| Compound | Symmetry | System | Theory | Result | lab value |
|---|---|---|---|---|---|
| Sb2SiWO8 | Pm | - | rev-vdW-DF2 | lattice constant a 5.019 Å; lattice constant b 6.966 Å; lattice constant c 5.382 Å; density 5.181 g/cm³; mean distance to the nearest neighbour 1.774 Å; β of the conventional cell 96.41 ° | - |
| Ti7NiSi8 | Pm | -1.2% biaxial strain in the (001) plane | r2SCAN meta-GGA | lattice constant a 6.298 Å; lattice constant b 3.590 Å; lattice constant c 10.08 Å; density 4.509 g/cm³; mean distance to the nearest neighbour 2.440 Å; shortest distance from Ti to its first shell of neighbours 2.507 Å | - |
| InGa3N2As2 | Pm | - | GGA-PBE | lattice constant a 6.169 Å; lattice constant b 3.708 Å; lattice constant c 6.461 Å; density 5.639 g/cm³; mean distance to the nearest neighbour 2.125 Å; β of the conventional cell 90.03 ° | - |
| InGaO3 | R32 | +1.2% biaxial strain in the (0001) plane | GGA-PBE | lattice constant a 5.409 Å; lattice constant c 13.98 Å; density 6.541 g/cm³; mean distance to the nearest neighbour 2.069 Å; shortest distance from O to its first shell of neighbours 2.020 Å; longest distance from O to its first shell of neighbours 2.128 Å | - |
| Ba2Ag2CSe | P-6m2 | - | GGA-PBEsol | lattice constant a 4.355 Å; lattice constant c 8.896 Å; density 6.607 g/cm³; mean distance to the nearest neighbour 2.721 Å; shortest distance from C to its first shell of neighbours 2.514 Å; longest distance from C to its first shell of neighbours 2.514 Å | - |
| Ta3Mo3ZnGe | R3 | - | GGA-PBE | lattice constant a 7.163 Å; lattice constant c 8.758 Å; density 12.40 g/cm³; mean distance to the nearest neighbour 2.587 Å; shortest distance from Mo to its first shell of neighbours 2.511 Å; longest distance from Mo to its first shell of neighbours 3.117 Å | - |
| Hf2Zr2C3N | R3m | +1% uniaxial strain along [0001] | GGA-PBEsol | lattice constant a 3.259 Å; lattice constant c 32.25 Å; density 9.902 g/cm³; mean distance to the nearest neighbour 2.284 Å; shortest distance from Zr to its first shell of neighbours 2.272 Å; longest distance from Zr to its first shell of neighbours 2.353 Å | - |
| ordered Cd0.5Zn0.5SiO3 | R3 | - | r2SCAN meta-GGA | lattice constant a 4.831 Å; lattice constant c 14.55 Å; density 5.588 g/cm³; mean distance to the nearest neighbour 1.837 Å; shortest distance from Si to its first shell of neighbours 1.753 Å; longest distance from Si to its first shell of neighbours 1.855 Å | - |
| Cr11MnAs7 | Pm | - | GGA-PBE | lattice constant a 9.209 Å; lattice constant b 3.602 Å; lattice constant c 9.211 Å; β of the conventional cell 119.8 ° | - |
| Sm2CoNi2Ga9 | Cmcm | - | GGA-PBE | lattice constant a 12.91 Å; lattice constant b 7.492 Å; lattice constant c 9.484 Å | - |
| AsMn2SbO6 | R3m | -1.5% biaxial strain in the (0001) plane | GGA-PBE | lattice constant a 5.508 Å; lattice constant c 14.79 Å; density 5.163 g/cm³; mean distance to the nearest neighbour 1.917 Å; shortest distance from As to its first shell of neighbours 1.865 Å; longest distance from As to its first shell of neighbours 1.865 Å | - |
| PbCdH4 | P4/mmm | at 8 GPa | GGA-PBE | lattice constant a 3.609 Å; lattice constant c 5.198 Å; density 7.938 g/cm³; mean distance to the nearest neighbour 2.188 Å; shortest distance from H to its first shell of neighbours 2.169 Å; longest distance from H to its first shell of neighbours 2.791 Å | - |
| AuZn2Sn2 | Ccc2 | +1.5% uniaxial strain along [010] | GGA-PBE | lattice constant a 6.046 Å; lattice constant b 12.07 Å; lattice constant c 6.068 Å; density 8.474 g/cm³; mean distance to the nearest neighbour 2.750 Å; shortest distance from Au to its first shell of neighbours 2.712 Å | - |
| Ti3W3Sb2 | R32 | - | GGA-PBEsol | lattice constant a 7.190 Å; lattice constant c 8.798 Å; density 11.87 g/cm³; mean distance to the nearest neighbour 2.606 Å | - |
| Rh6B2Sn5 | P-62m | +0.8% uniaxial strain along [11-20] | GGA-PBEsol | lattice constant a 6.578 Å; lattice constant c 5.541 Å; density 9.804 g/cm³; mean distance to the nearest neighbour 2.378 Å; shortest distance from Sn to its first shell of neighbours 2.655 Å; longest distance from Sn to its first shell of neighbours 2.868 Å | unstrained Rh6B2Sn5 (P-62m): a = 6.548, c = 5.573 Å (diffraction) |
| CdGeS2 | I4/mcm | +1.5% uniaxial strain along [001] | PBE+D3(BJ) | lattice constant a 8.254 Å; lattice constant c 5.923 Å; density 4.101 g/cm³; mean distance to the nearest neighbour 2.457 Å; shortest distance from Cd to its first shell of neighbours 2.961 Å; longest distance from Cd to its first shell of neighbours 2.961 Å | - |
| ordered Na0.5Li0.5MgF3 | Amm2 | - | r2SCAN meta-GGA | lattice constant a 7.252 Å; lattice constant b 2.940 Å; lattice constant c 9.606 Å; density 3.122 g/cm³; mean distance to the nearest neighbour 1.999 Å; shortest distance from Na to its first shell of neighbours 2.239 Å | - |
| In3AlP3As | Pmmm | - | GGA-PBE | lattice constant a 3.850 Å; lattice constant b 5.517 Å; lattice constant c 7.832 Å; density 5.383 g/cm³; mean distance to the nearest neighbour 2.657 Å | - |
| alpha-SnSe | Pnma | -2.4% biaxial strain in the (100) plane | rev-vdW-DF2 | lattice constant a 11.84 Å; lattice constant b 4.107 Å; lattice constant c 4.333 Å; density 6.233 g/cm³; mean distance to the nearest neighbour 2.784 Å; shortest distance from Sn to its first shell of neighbours 2.784 Å | SnSe (orthorhombic GeSe-type, Pnma): a = 11.507, b = 4.155, c = 4.447 Å (Pnma setting, powder diffraction, on the paper's own axes); unstrained SnSe (orthorhombic distorted rock salt, Pnma): density = 6.18 g/cm³ (300 K) |
| Sb4FeAl7O18 | P2 | - | PBE+U | lattice constant a 7.898 Å; lattice constant b 5.798 Å; lattice constant c 8.091 Å; β of the conventional cell 90.20 ° | - |
| ordered In0.5Al0.5As0.875Sb0.125 | Pm | +0.5% biaxial strain in the (001) plane | GGA-PBE | lattice constant a 8.547 Å; lattice constant b 4.278 Å; lattice constant c 11.94 Å; density 4.614 g/cm³; mean distance to the nearest neighbour 2.551 Å; shortest distance from In to its first shell of neighbours 2.645 Å | - |
| CrW3C2N2 | Fmm2 | - | GGA-PBEsol | lattice constant a 5.542 Å; lattice constant b 5.666 Å; lattice constant c 9.851 Å; density 14.07 g/cm³; mean distance to the nearest neighbour 2.133 Å; shortest distance from N to its first shell of neighbours 2.142 Å | - |
| Ga6P5As | Pmm2 | +0.8% biaxial strain in the (100) plane | GGA-PBE | lattice constant a 3.908 Å; lattice constant b 11.86 Å; lattice constant c 5.579 Å; density 4.163 g/cm³; mean distance to the nearest neighbour 2.400 Å; shortest distance from P to its first shell of neighbours 2.391 Å | - |
| elpasolite cesium silver antimony chloride | - | - | GGA-PBE | lattice constant a 10.85 Å; density 3.687 g/cm³; mean distance to the nearest neighbour 2.916 Å; shortest distance from Sb to its first shell of neighbours 2.678 Å; longest distance from Sb to its first shell of neighbours 2.678 Å | a = 10.713 Å (powder X-ray diffraction) |
| FeNi2 | Cmmm | +1.5% biaxial strain in the (100) plane | GGA-PBE | lattice constant a 3.470 Å; lattice constant b 10.83 Å; lattice constant c 3.611 Å; density 8.480 g/cm³; mean distance to the nearest neighbour 2.494 Å; shortest distance from Fe to its first shell of neighbours 2.492 Å | unstrained FeNi2 (awaruite, Pm-3m): density = 8.1 g/cm³ (natural mineral, specific gravity, minor Co, S and SiO2) |
| ordered Hf0.5Zr0.5VS4 | P2/m | spins alternating (001) planes | PBE+D3(BJ) | lattice constant a 5.926 Å; lattice constant b 3.412 Å; lattice constant c 11.18 Å; density 4.614 g/cm³; mean distance to the nearest neighbour 2.412 Å | - |
| ordered GaP0.25As0.5Sb0.25 | Pm | -2.4% biaxial strain in the (001) plane | GGA-PBE | lattice constant a 5.659 Å; lattice constant b 4.003 Å; lattice constant c 8.330 Å; density 5.117 g/cm³; mean distance to the nearest neighbour 2.444 Å; shortest distance from As to its first shell of neighbours 2.452 Å | - |
| ordered Hf0.5Ti0.5NiSi2 | Pm | +1% uniaxial strain along [100] | GGA-PBE | lattice constant a 5.978 Å; lattice constant b 2.911 Å; lattice constant c 6.642 Å; density 6.553 g/cm³; mean distance to the nearest neighbour 2.434 Å; shortest distance from Hf to its first shell of neighbours 2.684 Å | - |
| CsKO | F-43m | - | DFT-LDA | lattice constant a 6.594 Å; density 4.356 g/cm³; mean distance to the nearest neighbour 2.855 Å; shortest distance from O to its first shell of neighbours 2.855 Å; longest distance from O to its first shell of neighbours 2.855 Å | - |
| K2SeO | P6_3mc | -0.8% uniaxial strain along [0001] | DFT-LDA | lattice constant a 4.647 Å; lattice constant c 9.689 Å; density 3.174 g/cm³; mean distance to the nearest neighbour 2.351 Å; shortest distance from K to its first shell of neighbours 2.728 Å; longest distance from K to its first shell of neighbours 3.473 Å | - |
| Si3CSn2 | P3m1 | +4.5% biaxial strain in the (0001) plane | r2SCAN meta-GGA | lattice constant a 4.053 Å; lattice constant c 9.493 Å; density 4.103 g/cm³; mean distance to the nearest neighbour 2.241 Å; shortest distance from C to its first shell of neighbours 1.894 Å; longest distance from C to its first shell of neighbours 1.894 Å | - |
| tantala | Pmm2 | - | GGA-PBE | lattice constant a 3.869 Å; lattice constant b 7.410 Å; lattice constant c 6.234 Å; density 8.210 g/cm³; mean distance to the nearest neighbour 1.950 Å; shortest distance from Ta to another atom 1.932 Å | Ta2O5 (phase not stated): density = 8.24 g/cm³ |